calcium aluminum gallium oxide CaAlGa3O7 in P1, [010] axis strained uniaxially by +2%; HSE06; theoretical smallest direct gap 4.750 eV; energy relative to the unstrained cell 1.378 meV/atom; uniaxial stress, positive in tension 1.607 GPa
AgAlSe2 in P-4m2, -0.75% biaxial strain in the (001) plane; r2SCAN; theoretical band gap 1.34 eV; vs measured: unstrained AgAlSe2 (I-42d): band gap = 2.55 eV
CrSi2-type tantalum digermanide; EV93; density of states within about 0.2 eV of the Fermi level 0.368 states/eV per atom
Tl2O6BrCl in R3m; PBEsol; static dielectric constant 18.4
Al4NAs3 in Pmm2; LDA; density of states within about 0.2 eV of the Fermi level 0.040 states/eV per atom
Mg4YSc3Ir2 intermetallic in Amm2; r2SCAN; lowest optical phonon at the zone centre (negative if imaginary) 88.64 cm⁻¹
Ti2W7 intermetallic in P-3m1; EAM (force field); elastic constant C44 114.8 GPa; Poisson's ratio (Hill average) 0.278; longitudinal speed of sound in a polycrystal 5.071 km/s; transverse speed of sound in a polycrystal 2.813 km/s; elastic Debye temperature 368.0 K
barium nickel oxide Ba3NiO4 in R-3c, [11-20] axis strained uniaxially by -1.2%; r2SCAN+rVV10; largest spin moment on one atom 1.371 μB
magnesium cadmium zinc oxide MgCdZn2O4 in Cmmm, [010], [001] shear strain component = +1.5%; vdW-DF2; theoretical band gap 0.78 eV
LaSrSbS in R3m, lattice fixed to that of SrLaAsS; TM; density of states within about 0.2 eV of the Fermi level 0.116 states/eV per atom
IrPt2Al3 intermetallic in Cmmm; optB86b-vdW; volume 14.3 Å³/atom
Zr2AuGa intermetallic in Cmmm; PBEsol; density of states within about 0.2 eV of the Fermi level 0.814 states/eV per atom; mean Fermi velocity 4.339 10⁵ m/s; shear modulus (Hill average) 45.59 GPa; Young's modulus (Hill average) 122.7 GPa; Drude plasma energy (mean over directions) 5.107 eV; resistivity times mean free path, ρλ (mean over directions) 10.21 10⁻¹⁶ Ω m²